AM05 run on tetragonal MgTiZr2C [P4/mmm] finished: volume per atom = 17.6 Å^3/atom
DFT-LDA run on rhombohedral BaTiO3, -1.6% biaxial strain in the (11-20) plane finished: volume per atom = 12.1 Å^3/atom [measured: unstrained BaTiO3 (R3m): volume = 12.84 Å³/atom (diffraction)]
HSE06 hybrid DFT run on tetragonal Ga4BSb5 [I-4] finished: calculated direct band gap = 1.141 eV
N12 run on tetragonal LuTaO4 [I41/a] finished: calculated band gap = 4.34 eV
r2SCAN meta-GGA run on tetragonal Cu6TaVS8 [P-4m2] finished: ρ_calc = 4.495 g/cc, mean nearest-neighbour (NN) spacing = 2.271 Å, cell parameter a = 7.686 Å, lattice parameter c = 5.438 Å, average of the 4 shortest interatomic distances from the S site = 2.306 Å
PET-OMat-S (machine-learned potential) run on Mg2ZnAl [P63/mmc] finished: incompressibility = 49 GPa
DFT-LDA run on orthorhombic La3YS4 [Cmmm] finished: DOS near E_F (about ±0.2 eV) = 0.490 states/eV per atom
DFT (PBEsol) run on YMoB4 [P6/mmm] (remark: without LO-TO splitting) finished: ω_max(Γ) = 742 cm-1
DFT-LDA run on tetragonal CaCuSn [P4/nmm] finished: E_form = -0.46 eV/atom
r2SCAN meta-GGA run on rhombohedral Sc2IrNi3 [R-3m] finished: phonon contribution to the basal-plane electrical resistivity at room temperature = 30.79 μΩ cm, phonon contribution to the c-axis resistivity at room temperature = 32.65 μΩ cm, electron-phonon coupling constant λ = 0.393, mean free path l_e of conduction electrons at room temperature = 4.051 nm
DFT (PBEsol) run on HfPdGe [P63mc] (remark: without LO-TO splitting) finished: ω_max(Γ) = 232 cm-1
PET-MAD-S 1.6 (machine-learned potential) run on triclinic Sn4RuP4 [P1] finished: Debye temperature from elastic wave velocities = 350.6 K
HSE06 hybrid DFT run on orthorhombic Ba3Sr4O7 [Immm], -2.4% uniaxial strain along [001] finished: calculated direct band gap = 3.863 eV
r2SCAN meta-GGA run on triclinic CsSnTeS2 [P1] finished: calculated band gap = 1.52 eV
r2SCAN meta-GGA run on rhombohedral Ba3Sb2O8 [R-3m], +2.4% biaxial strain in the (0001) plane finished: volume per atom = 18.1 Å^3/atom
BEEF-vdW run on BaPt3O6 [Cmmm] finished: DOS near E_F (about ±0.2 eV) = 0.275 states/eV per atom
DFT (PBEsol) run on tetragonal RbK2H2F [I4/mmm], -0.75% biaxial strain in the (001) plane finished: calculated direct band gap = 3.705 eV
rVV10 run on rhombohedral Cd5S4Te [R3m] (remark: doubtful: it includes the strain energy of another functional's geometry) finished: E_form = -0.62 eV/atom
DFT (PBEsol) run on trigonal InAl2N3 [P3m1], +1% uniaxial strain along [0001] (remark: without LO-TO splitting) finished: ω_max(Γ) = 768 cm-1
PBEsol+D3 run on NaAgIn2S4 [I-4] (remark: without LO-TO splitting) finished: ω_max(Γ) = 328 cm-1
SevenNet-l3i5 (machine-learned potential) run on monoclinic Ti2N2O [C2/m] finished: E_form = -1.90 eV/atom
DFT (PBEsol) run on orthorhombic Mg5SSe4 [Immm], +2.4% uniaxial strain along [010] finished: softest optical mode frequency at q = 0 (negative if unstable) = 81.47 cm-1, directionally averaged lattice thermal conductivity κ_L at room temperature = 4.925 W/(m·K), lattice thermal conductivity (κ_xx + κ_yy + κ_zz)/3 at room temperature with one isotope per element = 4.978 W/(m·K)
TASK run on tetragonal B2NP [P-4m2], +2% uniaxial strain along [001], other dimensions held finished: calculated direct band gap = 0.845 eV
r2SCAN meta-GGA run on rhombohedral SrMgIrGa [R3m] (remark: doubtful) finished: ⟨v_F⟩ = 4.541 10⁵ m/s
DFT (PBEsol) run on tetragonal Sc3Cu2Zn [P4/mmm] finished: cell parameter a = 3.223 Å, lattice parameter c = 9.829 Å, ρ_calc = 5.325 g/cc, mean nearest-neighbour (NN) spacing = 2.787 Å
HISS run on trigonal InAl3As4 [P3m1] finished: calculated band gap = 2.18 eV
DFT (PBEsol) run on cubic In2AuAg [Fm-3m] (remark: without LO-TO splitting) finished: ω_max(Γ) = 104 cm-1
optB88-vdW run on orthorhombic Au4AgSn3 [Pmm2] (remark: doubtful: it relaxed to a cell whose proportions differ from the given one's by over 8%) finished: E_form = -0.01 eV/atom
DFT (PBEsol) run on GaBAs2 [P3m1], +1.2% biaxial strain in the (0001) plane finished: elastic strain energy = 3.341 meV per atom, average in-plane stress (tensile positive) = 2.450 GPa
r2SCAN meta-GGA run on cubic RuPdAl2 [Fm-3m] finished: volume per atom = 13.5 Å^3/atom
GAM run on Ni3In2Se2 shandite, at 16 GPa finished: DOS near E_F (about ±0.2 eV) = 0.454 states/eV per atom
HSE06 hybrid DFT run on orthorhombic HfPtGa2 [Cmcm] finished: E_form = -0.84 eV/atom